We ran r2SCAN meta-GGA on TiRh intermetallic (space group Cmmm) and found that its volume is 14.7 A^3/atom. Measurements on TiRh (P4/mmm) find a volume of 14.60 Å³/atom (diffraction).
We ran DFT (PBE) on ScIrZn2 intermetallic (space group Fm-3m) and found that its E_form is -0.47 eV/atom.
When nickel rhenium oxide (NiReO3) (space group P-31c) is calculated with r²SCAN+U, the max. atomic moment is 1.64 μB, the μ_0M_s is 0.00 T and the energy of the lowest non-ferromagnetic order relative to the ferromagnetic state is -32 meV per magnetic atom.
We ran r²SCAN+U on lanthanum bismuth iron oxide (LaBi3Fe4O12) (space group R3c) and found that its magnetic moment is 0.00 μB per atom.
When thallium thulium telluride (TlTmTe2) (space group P6_3/mmc) is calculated with r²SCAN+rVV10 (remark: 4f moments left out), the magnetic moment is 0.00 μB per atom.
When Li5NBr2 (space group Immm) is calculated with r2SCAN meta-GGA, the ρ is 2.52 g/cm³, the E_hull (compound itself excluded from the hull) is -13 meV atom⁻¹ and the atomization energy per atom is 3.04 eV/atom.
We ran HSE06 hybrid DFT on BiGa(BO3)2 (space group C2) and found that its E_form is -2.06 eV/atom.
When cobalt beryllium boride (Co3Be2B4) (space group P6/mmm) is calculated with r2SCAN meta-GGA, the volume is 7.5 A^3/atom.
When MnRhO3 (space group Cc) is calculated with r²SCAN+U, the magnetic moment is 0.80 μB per atom.
When cesium oxide (Cs2O) (space group Fd-3m) is calculated with HSE06, on r²SCAN+rVV10's cells, the rate of change of the HSE06 band gap with pressure is 350.6 meV per GPa.
We ran r2SCAN meta-GGA on beryllium vanadium oxide (BeV2O6) (space group P4_32_12) and found that its E_form is -2.60 eV/atom.
We ran r2SCAN meta-GGA on Ca5LaAu2 intermetallic (space group Pmc2_1) and found that its ρ is 4.59 g/cm³, its E_hull (compound itself excluded from the hull) is 31 meV atom⁻¹, its atomization energy per atom is 3.12 eV/atom and its Fermi-level density of states is 0.88 per eV per atom.
When silver tungsten selenide (Ag2WSe4) (space group I-4) is calculated with r²SCAN+rVV10, the volume is 25.6 A^3/atom.
We ran r2SCAN meta-GGA on Y2Re2O7 (space group Fd-3m) and found that its magnetic moment is 0.00 μB per atom.
When samarium iron palladium oxide (Sm4Fe3PdO12) (space group P-1) is calculated with r2SCAN meta-GGA (remark: 4f levels left out), the calculated band-gap energy is 0.00 eV.
When LuBiF6 (space group P-6m2) is calculated with HSE06 hybrid DFT, the E_form is -3.24 eV/atom.
When MgTi2B2O2 (space group R-3m) is calculated with DFT (PBE), the ρ is 4.45 g/cm³, the E_hull (compound itself excluded from the hull) is 31 meV atom⁻¹, the atomization energy per atom is 6.31 eV/atom and the Fermi-level density of states is 0.25 per eV per atom.
When alpha-tetraphosphorus pentasulfide is calculated with r²SCAN+D4, the ρ is 2.13 g/cm³ and the E_hull (compound itself excluded from the hull) is 13 meV atom⁻¹. In the lab, it shows a density of 2.17 g/cm³ (298 K).
We ran r²SCAN+rVV10 on NbVO3(OH) (space group P2_1) and found that its ρ is 5.04 g/cm³ and its atomization energy per atom is 6.05 eV/atom.
When aluminum chromium vanadium oxide (AlCrV2O6) (space group R3) is calculated with r²SCAN+U, the E_form is -2.67 eV/atom.
When sodium metaphosphate (NaPO3) (space group C2/c) is calculated with HSE06 hybrid DFT, the calculated band-gap energy is 7.23 eV.
We ran HSEsol on vacancy-ordered double perovskite cesium hafnium chloride and found that its E_form is -2.21 eV/atom.
We ran HSE06 hybrid DFT on SrGaBO4 (space group I-4) and found that its calculated smallest direct gap is 6.18 eV.
We ran r2SCAN meta-GGA on lanthanum beryllium nitride (LaBe2N2) (space group I4/mcm) and found that its ρ is 5.17 g/cm³, its atomization energy per atom is 5.45 eV/atom and its Fermi-level density of states is 0.22 per eV per atom.